formula; symmetry; case; theory; remark; highest Γ-point phonon frequency [1/cm]; measured
Ga1 In1 P1 Sb1; R3m, rhombohedral; uniaxial strain ε = +2.4% along [0001]; PBEsol; without LO-TO splitting; 309; -
Cu3 Na1 Se2; P-3m1, trigonal; -; LDA; "doubtful: it relaxed to a cell whose proportions differ from the given one's by over 8%; without LO-TO splitting"; 376; -
Al1 Ga2 N1 P2; Imm2, orthorhombic; -; MACE-MPA-0 (machine-learned potential); without LO-TO splitting; 466; -
molybdenum(VI) sulfide (MoS3); Imma, orthorhombic; -; r2SCAN; without LO-TO splitting; 458; -
Hg1 Se1 Te2 Zn2; Imm2, orthorhombic; uniaxial strain ε = +1% along [010]; HSE06; without LO-TO splitting; 193; -
C1 Si3; P-3m1, trigonal; -; r2SCAN; without LO-TO splitting; 737; -
In1 Sc1 Zr4; Cmmm, orthorhombic; -; HSE06; without LO-TO splitting; 216; -
In3GaP3As; Amm2; +2% biaxial strain in the (001) plane; SevenNet-0 (machine-learned potential); without LO-TO splitting; 312; -
Cl6 K1 Pb2 Tl1; R3, rhombohedral; -; r2SCAN; without LO-TO splitting; 236; -
trigermanium tetranitride (Ge3N4); I-43d, cubic; -; r2SCAN; without LO-TO splitting; 854; Ge3N4 (Fd-3m): highest zone-centre phonon 856 cm⁻¹ (powder, Raman spectroscopy)
chromium gallium carbide (Cr2GaC); R3m, rhombohedral; -; r2SCAN; without LO-TO splitting; 681; -
ordered Hf0.75Ti0.25Ir; Imm2, orthorhombic; -1.5% equibiaxial strain in (100), other strain components zero; r2SCAN; without LO-TO splitting; 247; -
YGaAl2N4; Pmm2; -; PBEsol; without LO-TO splitting; 699; -
Ni1 Ti2 V3; R-3m, rhombohedral; -; HSE06; without LO-TO splitting; 365; -
Hf1 O1 Sn1; P3m1, trigonal; -; r2SCAN+rVV10; without LO-TO splitting; 416; -
Cd3 Hg2 S8 Zn3; P3m1, trigonal; pressurized to 3 GPa; Stillinger-Weber (force field); without LO-TO splitting; 471; -